Calculated properties

Compound; Symmetry; Case; Functional; Remark; Result; experimental value
CdSiN2; P-6m2; -; LDA; -; "average DOS within approximately ±0.2 eV of the Fermi level 0.471 states/eV per atom; average Fermi velocity 3.806 10⁵ m/s"; -
VWS2Se2; -; 2D sheet, on the lattice of NbWS2Se2; PBE; -; average DOS within approximately ±0.2 eV of the Fermi level 0.526 states/eV per atom; -
PtPdSi; P-62m; -0.5% biaxial strain in the (0001) plane; PBE; -; "average DOS within approximately ±0.2 eV of the Fermi level 0.191 states/eV per atom; energy relative to the unstrained structure 0.431 meV/atom; half-trace of the in-plane stress tensor (compression negative) -0.998 GPa"; -
TaAs; Fm-3m; -; r2SCAN; -; "average DOS within approximately ±0.2 eV of the Fermi level 0.781 states/eV per atom; total-energy difference E − E_I41md 598.1 meV/atom"; -
Te; Pm-3m; -1% uniaxial strain along [110]; WC+SOC; -; "average DOS within approximately ±0.2 eV of the Fermi level 0.579 states/eV per atom; average Fermi velocity 14.19 10⁵ m/s"; -
ordered CdS0.5Se0.25Te0.25; Pm; -; revTPSS; -; average DOS within approximately ±0.2 eV of the Fermi level 0.102 states/eV per atom; -
gamma-Ni; -; -; PBE; -; "average DOS within approximately ±0.2 eV of the Fermi level 1.640 states/eV per atom; average Fermi velocity 2.873 10⁵ m/s; DOS spin polarization near EF -78.74 %; largest on-site spin moment 0.638 μ_B"; ordered moment 0.6 μB (fcc, for Ni, 0 K, neutron diffraction)
CuSiC; F-43m; -; PBEsol; -; "average DOS within approximately ±0.2 eV of the Fermi level 0.491 states/eV per atom; average Fermi velocity 6.244 10⁵ m/s"; -
intermetallic CuPd2AuSn2; P-3m1; at 2.5 GPa; PBE; -; average DOS within approximately ±0.2 eV of the Fermi level 0.277 states/eV per atom; -
Sc3CoC4 (scandium cobalt carbide); Immm; -; PBE; -; average DOS within approximately ±0.2 eV of the Fermi level 0.384 states/eV per atom; -
NbAlC2 (niobium aluminum carbide); P4/mmm; on the lattice of HfAlC2; PBE; -; "average DOS within approximately ±0.2 eV of the Fermi level 0.290 states/eV per atom; average Fermi velocity 4.443 10⁵ m/s"; -
intermetallic Co3Au3Sn2; P-6m2; +3% biaxial strain in the (0001) plane; LDA; -; "average DOS within approximately ±0.2 eV of the Fermi level 1.104 states/eV per atom; DOS spin polarization near EF -49.14 %; largest on-site spin moment 0.928 μ_B"; -
Ru4Pd; P-3m1; -; LDA (VWN); -; average DOS within approximately ±0.2 eV of the Fermi level 0.983 states/eV per atom; -
CrCo2Al; Fm-3m; -; PBEsol; doubtful; average DOS within approximately ±0.2 eV of the Fermi level 1.024 states/eV per atom; -
Pb2NbSnSe6 (lead niobium tin selenide); P4/mmm; -; PBE; -; average DOS within approximately ±0.2 eV of the Fermi level 0.303 states/eV per atom; -
NbSe2 (niobium selenide); -; 2D sheet, -0.75% biaxial strain in its plane; r2SCAN; -; "average DOS within approximately ±0.2 eV of the Fermi level 0.876 states/eV per atom; energy relative to the unstrained structure 1.710 meV/atom; average in-plane stress (tensile positive) -1.004 N/m"; -
HfTa4C5 (hafnium tantalum carbide); Immm; +1% uniaxial strain along [001]; r2SCAN; -; "average DOS within approximately ±0.2 eV of the Fermi level 0.256 states/eV per atom; energy relative to the unstrained structure 1.805 meV/atom; applied uniaxial stress (σ > 0 for tension) 5.054 GPa"; -
MoReTe4 (molybdenum rhenium telluride); P-6m2; -; rev-vdW-DF2; -; "average DOS within approximately ±0.2 eV of the Fermi level 0.616 states/eV per atom; DOS spin polarization near EF 16.39 %; largest on-site spin moment 0.374 μ_B"; -
Hf4CN3; I4/mmm; -; LDA; -; average DOS within approximately ±0.2 eV of the Fermi level 0.257 states/eV per atom; -
ordered Si0.5Sn0.5; I-4m2; -; PBEsol; -; "average DOS within approximately ±0.2 eV of the Fermi level 0.404 states/eV per atom; average Fermi velocity 12.41 10⁵ m/s"; -
AuCu3In4; P2/m; -; PBEsol; -; average DOS within approximately ±0.2 eV of the Fermi level 0.412 states/eV per atom; -
Cu2Ni3Sn2; Cm; -1.2% biaxial strain in the (100) plane; PBE; -; "average DOS within approximately ±0.2 eV of the Fermi level 0.628 states/eV per atom; energy relative to the unstrained structure 0.849 meV/atom; half-trace of the in-plane stress tensor (compression negative) -0.763 GPa"; -
CsScBr2Cl; P4/mmm; +2.25% biaxial strain in the (110) plane; rev-vdW-DF2; -; "average DOS within approximately ±0.2 eV of the Fermi level 0.614 states/eV per atom; energy relative to the unstrained structure 4.861 meV/atom; half-trace of the in-plane stress tensor (compression negative) 1.252 GPa"; -
Ti3IrSi4; Pm; +1% biaxial strain in the (001) plane; r2SCAN; -; "average DOS within approximately ±0.2 eV of the Fermi level 0.476 states/eV per atom; energy relative to the unstrained structure 2.112 meV/atom; half-trace of the in-plane stress tensor (compression negative) 2.557 GPa"; -
AgGaSSe; P-6m2; -; r2SCAN+D4+SOC; -; average DOS within approximately ±0.2 eV of the Fermi level 0.398 states/eV per atom; -
infinite-layer SrFeO2; -; -; PBE; -; "average DOS within approximately ±0.2 eV of the Fermi level 0.479 states/eV per atom; average Fermi velocity 3.180 10⁵ m/s; DOS spin polarization near EF -70.07 %; largest on-site spin moment 2.777 μ_B"; ordered moment 3.6 μB (for Fe, 10 K, neutron powder diffraction)
TiPt2CoSi4 (titanium platinum cobalt silicide); Pm; -1.5% uniaxial strain along [010]; PBE; -; "average DOS within approximately ±0.2 eV of the Fermi level 0.433 states/eV per atom; energy relative to the unstrained structure 1.448 meV/atom; applied uniaxial stress (σ > 0 for tension) -1.718 GPa"; -
ordered InP0.5Sb0.5; P3m1; -; revTPSS; -; average DOS within approximately ±0.2 eV of the Fermi level 0.052 states/eV per atom; -
MoTiC2; P-3m1; -; PBEsol; -; "average DOS within approximately ±0.2 eV of the Fermi level 0.508 states/eV per atom; average Fermi velocity 3.069 10⁵ m/s"; -
ScIrSb; P-62m; -; LDA; -; average DOS within approximately ±0.2 eV of the Fermi level 0.577 states/eV per atom; -
NbSiC2; P3m1; -; PBE; -; average DOS within approximately ±0.2 eV of the Fermi level 0.374 states/eV per atom; -
cubic Laves phase CaNi2; -; -; TPSS; -; average DOS within approximately ±0.2 eV of the Fermi level 0.878 states/eV per atom; -